r²SCAN run on CsTlCd2Cl6 (P21/m), no spin finished: cell volume per atom = 29.6 Å³/atom
r2SCAN+U run on rubidium potassium cobalt oxide (RbKCoO3) (Ama2) finished: theoretical band gap = 1.86 eV
r2SCAN+U run on CsMnInF6 (F-43m) finished: formation energy from the elements = -2.92 eV atom⁻¹
r²SCAN run on samarium silver arsenide (SmAgAs2) (Pnma) finished: density ρ = 7.94 g/cm3, ΔE vs. competing phases = 4 meV/atom, total density of states (TDOS) at E_F = 0.11 per eV per atom
r2SCAN+rVV10 run on cesium cobalt iron telluride (CsCoFeTe3) (Ama2) finished: cell volume per atom = 32.3 Å³/atom
r2SCAN+rVV10 run on Ag3 As1 Se3 (R3c) finished: net magnetic moment μ = 0.00 Bohr magnetons per atom
r2SCAN+rVV10 run on In5 P3 S3 (Pmm2) finished: density ρ = 4.39 g/cm3, ΔE vs. competing phases = 42 meV/atom, cohesive energy per atom = 3.51 eV atom⁻¹
r²SCAN run on thorium manganese silicide (ThMnSi) (P4/nmm) finished: energy of the lowest non-ferromagnetic order relative to the ferromagnetic state = -145 meV per magnetic atom
r²SCAN run on barium palladium tungsten oxide (Ba2PdWO6) (Fm-3m) finished: formation energy from the elements = -2.41 eV atom⁻¹
r2SCAN linear response run on sodium thallium palladium fluoride (NaTlPdF6) (R3), transition: Néel finished: mean-field T_N from linear-response exchange constants = 47 K, linear-response Curie–Weiss temperature Θ_CW = -116 K
r²SCAN run on titanium iron silicide (Ti3Fe5Si2) (P4/mbm) finished: cell volume per atom = 12.9 Å³/atom
r2SCAN+U fit to orders run on lithium cobalt iron oxide (Li2CoFe3O6) (C2/m), transition: Curie finished: θ_CW (fit to energies of magnetic configurations) = 0.0 K
GGA-PBE run on Al1 Cs1 H4 O4 (P4/n) finished: cell volume per atom = 13.6 Å³/atom
r²SCAN run on silver antimonide (Ag3Sb) (Pm-3m) finished: density ρ = 9.58 g/cm3, ΔE vs. competing phases = 51 meV/atom, cohesive energy per atom = 2.74 eV atom⁻¹, total density of states (TDOS) at E_F = 0.28 per eV per atom; vs experiment: Ag3Sb (dyscrasite): density = 9.74 g/cm³ (given as specific gravity)
HSE run on barium lutetium oxide (BaLu2O4) (Cmcm) finished: theoretical band gap = 4.45 eV
r2SCAN+U run on copper cobalt fluoride (CuCoF6) (P-1) finished: density ρ = 4.27 g/cm3, ΔE vs. competing phases = 1 meV/atom
GGA-PBE run on Yb-Au-Sn compound YbAuSn (P-62m) finished: formation energy from the elements = -0.71 eV atom⁻¹
r2SCAN+U run on titanium(II) fluoride (P42/mnm) finished: theoretical smallest direct band-gap energy E_g,dir = 1.84 eV
r2SCAN+U+rVV10 run on TiV2Cl6 (Pnn2) finished: formation energy from the elements = -1.64 eV atom⁻¹
HSEsol run on chalcopyrite-type CuPN2 finished: formation energy from the elements = -0.38 eV atom⁻¹
r2SCAN, at 300 K with vibrations run on α-lead difluoride (Pnma) finished: equilibrium volume at room temperature (r2SCAN + phonons) = 16.26 Å³/atom; vs experiment: volume = 16.01 Å³/atom (diffraction)
r²SCAN run on calcium titanium oxide (Ca2Ti5O12) (C2/m) finished: density ρ = 3.55 g/cm3, cohesive energy per atom = 6.59 eV atom⁻¹
HSE run on As1 P2 Y4 (C2/c) finished: theoretical band gap = 0.00 eV
r²SCAN run on Th-Pt-In compound Th2Pt5In4 (R3m) finished: formation energy from the elements = -0.93 eV atom⁻¹
r²SCAN run on Zr3Ru3As4 (I-43d) finished: cell volume per atom = 18.7 Å³/atom
HSE run on La1 N1 O2 Th1 (P3m1) finished: theoretical band gap = 3.78 eV
GGA-PBE run on LiMgGe (P-62m) finished: formation energy from the elements = -0.28 eV atom⁻¹
r²SCAN run on cobalt niobium silicide (Co2NbSi) (Fm-3m) finished: formation energy from the elements = -0.36 eV atom⁻¹
r²SCAN run on Pd-Pt-Cu compound Pd4Pt3Cu4 (C2/m) finished: occupied Cu d-band center = -2.17 eV
r²SCAN run on lithium strontium niobium oxide (LiSr3NbO6) (R-3c) finished: cell volume per atom = 14.1 Å³/atom
r²SCAN run on zirconium iridium silicide (Zr3Ir2Si) (Fd-3m) finished: density ρ = 10.63 g/cm3, ΔE vs. competing phases = 100 meV/atom, cohesive energy per atom = 6.90 eV atom⁻¹, total density of states (TDOS) at E_F = 0.68 per eV per atom
r²SCAN run on C1 O1 V2 (R-3m) finished: density ρ = 5.82 g/cm3, ΔE vs. competing phases = 151 meV/atom, cohesive energy per atom = 6.28 eV atom⁻¹, total density of states (TDOS) at E_F = 0.50 per eV per atom